Ca5Si2N6 (C2/m): calculated and measured properties

Volume. Measurements give 14.34 Å³/atom (293 K, diffraction). Calculations give 13.93 Å³/atom with PBEsol, 14.01 Å³/atom with r2SCAN+rVV10, 14.14 Å³/atom with HSE06 and 14.13 Å³/atom with r2SCAN.